Computed values

Crystal & Space group & System & Functional & Remark & Result & experimental value \\
\hline
brucite Mg(OH)₂ & No. 164 & - & vdW-DF3-opt2 & - & formation energy -1.85 eV per atom & formation enthalpy = -924.2 kJ/mol (298 K, crystalline) \\
hexagonal Be₃Al₂Si₆O₁₈ & No. 192 & - & B3LYP & - & bulk modulus 180 GPa & bulk modulus = 181.09 GPa (beryl, single crystal, 298 K, adiabatic, sample of density 2.698 g/cm3, Hill average from single-crystal elastic constants, ultrasonic pulse) \\
CdCl2-type CoCl2 & R-3m & - & vdW-DF-cx & - & theoretical band gap 0.07 eV & optical gap = 3.35 eV (single crystal, charge-transfer absorption edge) \\
orthorhombic La₂S₃ & No. 62 & - & MS2 & - & volume 24.9 Å³ per atom & volume = 25.78 Å³/atom (diffraction) \\
monoclinic Bi₂CdS₄ & No. 12 & r2SCAN+rVV10 optimized structure & r2SCAN0 & - & theoretical least direct gap 2.96 eV & - \\
magnetite (Fe₃O₄) & No. 227 & - & DFT (LDA) & - & longitudinal speed of sound 6.34 km/s; transverse speed of sound 3.06 km/s; Debye temperature 482 K & longitudinal speed of sound = 7.371 km/s (295 K, Voigt-Reuss-Hill average of measured elastic constants), transverse speed of sound = 3407 m/s (magnetite, inverse spinel, single crystal, isotropic aggregate average from single-crystal constants, GHz ultrasonic interferometry), Debye temperature = 334 K (300 to 800 K, effective value for Fe on tetrahedral A site only, from recoil-free fraction, Mössbauer line areas) \\
jalpaite Ag₃CuS₂ & - & - & revTPSS & - & volume 17.2 Å³ per atom & volume = 18.41 Å³/atom (diffraction) \\
skutterudite CeFe₄P₁₂ & - & - & vdW-DF2 & - & elastic constant C33 264 GPa; elastic constant C44 104 GPa; elastic constant C66 104 GPa & - \\
huntite-type GdFe₃(BO₃)₄ & - & after r2SCAN+U structural relaxation & DFT-HSE06 & - & theoretical least direct gap 3.76 eV & - \\
orthorhombic Cs₂MgGe₃Se₈ & No. 19 & - & DFT (LDA) & - & lattice constant a 7.511 Å; lattice constant b 12.123 Å; lattice constant c 17.448 Å & a = 7.663, b = 12.724, c = 17.772 Å (293 K, diffraction, on the paper's own axes) \\
monoclinic Pb₅S₂I₆ & No. 12 & - & DFT-PBEsol & - & lattice constant a 14.316 Å; lattice constant b 4.407 Å; lattice constant c 14.557 Å; cell angle β 98.19 degrees & a = 14.338, b = 4.437, c = 14.552 Å (single crystal, single-crystal X-ray diffraction, on the paper's own axes) \\
monoclinic Na₂CdGe₂Se₆ & No. 9 & - & optB86b-vdW & - & lattice constant a 7.562 Å; lattice constant b 13.287 Å; lattice constant c 12.159 Å; cell angle β 98.33 degrees & - \\
orthorhombic CeRhAs & No. 62 & - & AM05 & - & spin moment of Ce 0.00 μB & - \\
cubic Nb₃Ir & No. 223 & - & RPBE & - & volume 17.5 Å³ per atom & volume = 16.92 Å³/atom (diffraction) \\
Ti2InC & P63/mmc & - & optB88-vdW & the same as without the splitting, since it is a metal in optB88-vdW & highest phonon at Γ with LO-TO splitting 622 cm⁻¹ & - \\
GdAl2 & Fd-3m & - & DFT-HSE06 & - & magnetic moment 2.46 μB per atom & saturation moment per atom = 2.3 μB (MgCu2 type (C15), 0 K) \\